Computed values

crystal  symmetry  case  measured  functional  remark  result
Rb5ClI4  Immm, #71  -  -  RS-DDH  -  theoretical minimum direct band gap 6.375 eV
Ag3TaSSe3  R3m, #160  -  -  r²SCAN  -  theoretical minimum direct band gap 2.370 eV
CaMgSe2  P4/mmm, #123  -  -  vdW-DF-cx  -  theoretical minimum direct band gap 1.623 eV
LiCaCoH6  F-43m, #216  +1% biaxial strain in the (110) plane  -  mBJ  -  theoretical minimum direct band gap 3.467 eV
In2Al2N3As  Cmm2  at 4.5 GPa  -  HSE12  -  theoretical minimum direct band gap 0.261 eV
Mg4ZnSe5  R3m, #160  -  -  HSE  -  theoretical minimum direct band gap 2.987 eV; mh* (harmonic average over directions) 0.529 m_e; isotropic shear modulus μ (Hill approximation) 18.96 GPa; isotropic Young's modulus in the Voigt–Reuss–Hill (VRH) scheme 50.60 GPa; C11 81.75 GPa; C12 37.77 GPa
TiSnGe2O8  Imm2  -  -  TASK  -  theoretical minimum direct band gap 2.743 eV
RbHS  Cmcm, #63  at 3 GPa, started as Ama2  -  r²SCAN  -  theoretical minimum direct band gap 3.856 eV
Ge2Si  P-3m1, #164  +1.5% biaxial strain in the (0001) plane  -  HSE  -  theoretical minimum direct band gap 0.923 eV
3R-MoS2  R3m  +1.2% shear strain between [1-100] and [0001]  -  TASK  -  theoretical minimum direct band gap 2.017 eV
ZrSn2S4Se2  P3m1, #156  -3% uniaxial strain along [11-20]  -  DD-RSH-CAM  -  theoretical minimum direct band gap 1.839 eV
Sr2ZnBi2  Cmc21, #36  -  -  rev-vdW-DF2  doubtful: the gap is so narrow that the bands may be crossed or inverted  theoretical minimum direct band gap 0.015 eV
Cd3Nb2O8  C2/m, #12  -  -  BLYP  -  theoretical minimum direct band gap 2.967 eV
Ba6SiGeO2  Imm2, #44  at 2 GPa  -  HISS  -  theoretical minimum direct band gap 0.345 eV
Tl2ZrF6  P-3m1, #164  -  -  LDA (VWN)  -  theoretical minimum direct band gap 4.954 eV
W3MoSe4Te4  Pmm2  -  -  HSE12s  -  theoretical minimum direct band gap 1.262 eV
Ba2Sn3O8  C2/m, #12  +1.5% biaxial strain in the (001) plane  -  vdW-DF-cx  -  theoretical minimum direct band gap 2.714 eV
YAgZrS4  Imma, #74  -  -  GGA-PBEsol  -  theoretical minimum direct band gap 0.392 eV
NaKCd2As2  P4mm, #99  -  -  rSCAN  -  theoretical minimum direct band gap 0.336 eV
InAl5As3Sb3  P3m1, #156  -1.5% biaxial strain in the (11-20) plane, other dimensions held  -  DFT-LDA  -  theoretical minimum direct band gap 0.312 eV
BaZnBO3F  P-6  +2% biaxial strain in the (11-20) plane  -  RS-DDH  -  theoretical minimum direct band gap 7.447 eV
Sn2Pb2S2TeSe  Pm, #6  -1.2% uniaxial strain along [100]  -  evGW0@r²SCAN  -  theoretical minimum direct band gap 1.336 eV
kesterite Cu2ZnSnSe4  I-4, #82  -3% uniaxial strain along [001], other dimensions held  unstrained Cu2ZnSnSe4 (I-4): band gap = 1.0 eV  HSE  -  theoretical minimum direct band gap 0.804 eV
InAl2P3  Imm2, #44  +2.4% biaxial strain in the (001) plane  -  HSE  -  theoretical minimum direct band gap 2.407 eV
AuCl  I41/amd, #141  +3% biaxial strain in the (001) plane  -  PBEsol+D3(BJ)  -  theoretical minimum direct band gap 1.795 eV
β-PtO2  Pnnm, #58  -  -  HSE  -  theoretical minimum direct band gap 2.110 eV
NaH  P63/mmc, #194  -  -  RS-DDH  -  theoretical minimum direct band gap 5.044 eV
CdGa4Sb4Te  R3m, #160  -  CdGa4Sb4Te (alloy, F-43m): band gap = 0.8 eV (300 K, handbook value)  r²SCAN  -  theoretical minimum direct band gap 0.317 eV
SiCl4  I-42m, #121  -  -  DD-r²SCANH  -  theoretical minimum direct band gap 10.09 eV
Sc3InN4  Pm-3m, #221  at 6 GPa  -  evGW@r²SCAN  -  theoretical minimum direct band gap 1.544 eV
NaZn2GaO4  I-42m  -1% biaxial strain in the (110) plane  -  r²SCAN  -  theoretical minimum direct band gap 2.138 eV
LaZrN2I  P21/m  at 2 GPa  -  r²SCANh  -  theoretical minimum direct band gap 3.075 eV